Q: What does r²SCAN+rVV10 give for Mg₂In₂S₅ [P-3m1]?
A: The volume is 22.2 Å3/atom.

Q: What does r2SCAN meta-GGA give for Ca₃Ni₆SiB₂ [R-3m]?
A: The volume is 13.3 Å3/atom.

Task: estimate the r2SCAN meta-GGA result for CaHg₄F₁₂ [I4/mmm].
Answer: volume 18.0 Å3/atom

Q: What does r2SCAN meta-GGA give for Zr4ZnGa [I422]?
A: The volume is 20.1 Å3/atom.

Task: estimate the r2SCAN meta-GGA result for Sr₃InAlSn₂ [Imm2].
Answer: volume 33.0 Å3/atom

Q: What does r²SCAN+rVV10 give for ordered YTe₀.₅Se₀.₅ [R3m]?
A: The volume is 26.3 Å3/atom.

Task: estimate the r2SCAN meta-GGA result for HfTiZn₁₇ [R3m].
Answer: volume 14.5 Å3/atom

Q: What does r2SCAN meta-GGA give for HfTiAuIn [P4mm]?
A: The volume is 19.1 Å3/atom.

In experiments on C8H8CdN4S2 (C2/c), the volume is 12.18 Å³/atom (150 K, diffraction).
Q: What does r²SCAN+rVV10 give for C₈H₈CdN₄S₂ [C2/c]?
A: The volume is 11.8 Å3/atom.

Q: What does r2SCAN meta-GGA give for BaRhN [P42/mmc]?
A: The volume is 20.6 Å3/atom.

In the lab, V6O11 (P-1) shows a volume of 10.00 Å³/atom (diffraction).
Task: estimate the r²SCAN+U result for V6O11 [Cmcm].
Answer: volume 11.0 Å3/atom

Q: What does r2SCAN meta-GGA give for Ac₃Cu₂AmO₈ [P4mm]?
A: The volume is 14.9 Å3/atom.

Q: What does r2SCAN meta-GGA give for Pb2CuPaS5 [Cmc21]?
A: The volume is 24.1 Å3/atom.

Q: What does r²SCAN+U give for SrCuVO₄(OH) [P2₁2₁2₁]?
A: The volume is 11.9 Å3/atom.

Task: estimate the r²SCAN+U result for CsPbPuCl₆ [C2].
Answer: volume 39.6 Å3/atom

Task: estimate the r2SCAN meta-GGA result for K2AgPdF6 [Fm-3m].
Answer: volume 15.9 Å3/atom